Computed values

Experimentally, unstrained NiSi2 (Fm-3m) has a volume of 13.17 Å³/atom (diffraction).
Task: estimate the r2SCAN meta-GGA result for nickel disilicide (NiSi<sub>2</sub>) [I4/mcm] (biaxially strained by +2.4% in the (001) plane).
Answer: volume 12.6 Å³/atom

Q: What does PBE+D3(BJ) give for cubic double perovskite Cs<sub>2</sub>AgInI<sub>6</sub>?
A: The formation energy is -1.31 eV/atom.

Task: estimate the DFT-LDA result for Cs2Tl2I3Cl3 [R3m] (+0.5% biaxial strain in the (0001) plane).
Answer: theoretical band gap 0.54 eV

Task: estimate the rev-vdW-DF2 result for C2 Ge1 Si2 [R3m] (pressure: 3 GPa).
Answer: volume 12.5 Å³/atom

Q: What does GFN1-xTB (tight binding) give for In2GaAlP4 [P-4m2]?
A: The volume is 23.8 Å³/atom.

In experiments on Nb3 Te4 (P63/m), a = 10.671, c = 3.647 Å.
Task: estimate the r2SCAN meta-GGA result for Nb3 Te4 [P6<sub>3</sub>/m].
Answer: lattice constant a 10.80 Å, lattice constant c 3.667 Å, density 7.068 g/cm³ and mean distance to the nearest neighbour 2.807 Å

Task: estimate the DFT (PBEsol) result for Nb4 Ru5 Ti1 [P4/mmm] ([001], [100] shear strain component = +3.6%).
Answer: density of states within about 0.2 eV of the Fermi level 0.986 states/eV per atom, energy relative to the unstrained cell 3.915 meV/atom and shear stress 2.392 GPa

Q: What does DFT (PBE) give for BST50 (BaSrTi<sub>2</sub>O<sub>6</sub>) [Cm]?
A: The density is 5.358 g/cm³, the mean distance to the nearest neighbour is 2.050 Å, the lattice constant a is 5.680 Å, the lattice constant b is 5.659 Å, the lattice constant c is 8.034 Å and the β of the conventional cell is 90.35 °.

Task: estimate the SevenNet-0 (machine-learned potential) result for WVSiN [Pmm2].
Answer: bulk modulus 275 GPa

Q: What does DFT (PBE) give for B13 Ge2 [R-3m]?
A: The density of states within about 0.4 eV of the Fermi level is 0.132 states/eV per atom, the shear modulus (Hill average) is 105.5 GPa, the Young's modulus (Hill average) is 256.6 GPa, the elastic constant C11 is 354.9 GPa, the elastic constant C12 is 116.9 GPa and the elastic constant C13 is 29.24 GPa.

Q: What does r2SCAN+rVV10 give for BiNbS2Se2 [P3m1]?
A: The density of states within about 0.2 eV of the Fermi level is 0.772 states/eV per atom.

Q: What does DFT-LDA give for Ca1 Li1 Pb2 [F-43m]?
A: The density of states within about 0.2 eV of the Fermi level is 0.440 states/eV per atom and the mean Fermi velocity is 6.111 10⁵ m/s.

Q: What does r2SCAN meta-GGA give for Ti2CS2 [I4/mmm] (at 2 GPa) (remark: doubtful)?
A: The density of states within about 0.2 eV of the Fermi level is 0.217 states/eV per atom.

Task: estimate the DFT (PBEsol) result for KZnLaH6 [P3m1] (+3% shear strain between [0001] and [1-100]).
Answer: energy relative to the unstrained cell 1.145 meV/atom and shear stress 1.111 GPa

Q: What does rev-vdW-DF2 give for Al2 P1 Sb1 [P-4m2]?
A: The theoretical band gap is 0.65 eV.

Q: What does HSE06@PBE give for O4 Pb3 Zn1 [P4mm] (-0.5% strain applied along the [100] axis)?
A: The theoretical smallest direct gap is 2.785 eV.

Task: estimate the DFT (PBE) result for WMoN2 [Pmm2] (+2% biaxial strain in the (010) plane).
Answer: lattice constant a 2.929 Å, lattice constant b 2.844 Å, lattice constant c 5.080 Å, density 12.08 g/cm³, mean distance to the nearest neighbour 2.190 Å and shortest distance from Mo to its first shell of neighbours 2.207 Å

Task: estimate the SCAN result for Al2 C1 S1 [P3m1] ((11-20) in-plane biaxial strain of -2.4%, no out-of-plane cell relaxation).
Answer: mean electron effective mass 0.37 m_e

Q: What does DFT (PBEsol) give for an ultrathin sheet of Hf1 Se2 Te2 V1 (uniaxial strain of -1% parallel to the shortest primitive vector)?
A: The density of states within about 0.2 eV of the Fermi level is 0.517 states/eV per atom, the spin polarisation near the Fermi level is 66.63 % and the largest spin moment on one atom is 1.433 μB.

Task: estimate the DFT (PBEsol) result for zirconium mononitride (ZrN) [P6<sub>3</sub>/mmc] ((0001) in-plane biaxial strain of -4.5%, no out-of-plane cell relaxation).
Answer: lowest optical phonon at the zone centre (negative if imaginary) 213.5 cm⁻¹

Task: estimate the DFT (PBE) result for a sheet of Hf3TiSe8 (-0.5% uniaxial strain in its plane, at right angles to a shortest lattice vector).
Answer: mean distance to the nearest neighbour 2.635 Å, height between the outermost atoms 3.203 Å, shortest distance from Hf to its first shell of neighbours 2.680 Å, longest distance from Hf to its first shell of neighbours 2.684 Å and transverse strain in the plane 0.094 %

Task: estimate the DFT (PBEsol) result for Hf2TiNbN4 [Cmmm].
Answer: volume 10.7 Å³/atom

Q: What does DFT (PBE) give for C1 Hf1 N2 Ti2 [Immm] (pressure: 12 GPa)?
A: The longest distance from Ti to its first shell of neighbours is 2.185 Å and the change in volume is -4.187 %.

Q: What does PET-MAD-S 1.6 (machine-learned potential) give for As5 Ga1 In6 P2 [R3m]?
A: The bulk modulus is 59 GPa.